Calculated properties

Compound & Space group & System & Method & Mean atomic volume [Å^3/atom] & experiment \\
\hline
monoclinic ordered Cd$_{0.25}$Zn$_{0.75}$S$_{0.75}$Te$_{0.25}$ & #8 & - & r²SCAN & 23 & - \\
monoclinic ordered SrZn$_{0.5}$Cd$_{1.5}$PbSi & #5 & - & r²SCAN & 26 & - \\
tetragonal ScIrSi$_3$ & #107 & - & HSE & 16 & - \\
Li2AlF6 & P-3m1 & - & GGA-PBEsol & 18 & - \\
tetragonal V$_2$Rh$_2$ZnIn & #99 & - & GGA-PBEsol & 15 & - \\
cubic HfMnAuRh & #216 & - & r²SCAN & 17 & - \\
tetragonal Co$_3$CuAl$_2$ & #99 & +3% biaxial strain in the (001) plane & MACE-MPA-0 (machine-learned potential) & 12 & - \\
tetragonal K$_2$NaAsBr$_2$Cl$_4$ & #139 & - & r²SCAN & 29 & - \\
ZrGe & Cmcm & +1.5% biaxial strain in the (001) plane & OFR2 & 19 & - \\
RbPS3 & Immm & - & r²SCAN & 28 & - \\
rhombohedral Al$_3$BAs$_4$ & #160 & - & r2SCAN+rVV10 & 21 & - \\
monoclinic CaHfSiO$_5$ & #15 & - & SevenNet-0+D3(BJ) (machine-learned potential) & 13 & - \\
tetragonal CdO & #87 & +2.4% uniaxial strain along [100] & GGA-PBEsol & 19 & unstrained CdO (Fm-3m): volume 12.94 Å³/atom (diffraction) \\
cubic Cs$_2$S & #225 & - & GGA-PBEsol & 43 & Cs2S (Pnma): volume 39.93 Å³/atom (diffraction) \\
tetragonal SrIr$_2$Ge$_2$ & #139 & - & SevenNet-0 (machine-learned potential) & 20 & - \\
hexagonal RbLiS & #187 & - & SCAN+rVV10 & 25 & RbLiS (P4/nmm): volume 23.67 Å³/atom (diffraction) \\
rhombohedral Ge$_4$C & #160 & - & r²SCAN & 18 & - \\
orthorhombic ordered Zr$_{0.75}$Hf$_{0.25}$N & #25 & - & AM05 & 12 & - \\
tetragonal HfTiCu & #107 & - & WC & 16 & - \\
skippenite (Bi$_2$Se$_2$Te) & #166 & +0.75% biaxial strain in the (0001) plane & GFN1-xTB (tight binding) & 27 & unstrained Bi2Se2Te (R-3m): volume 29.43 Å³/atom (diffraction) \\
rhombohedral ordered Mg$_{0.8}$Zn$_{0.2}$O & #160 & - & r²SCAN & 12 & - \\
cubic BaMg$_3$O$_4$ & #221 & - & r²SCAN & 14 & - \\
tetragonal Y$_2$SbO$_2$ & #139 & - & DFT-LDA & 18 & - \\
PtAg3 & P4/mmm & - & HSE & 17 & - \\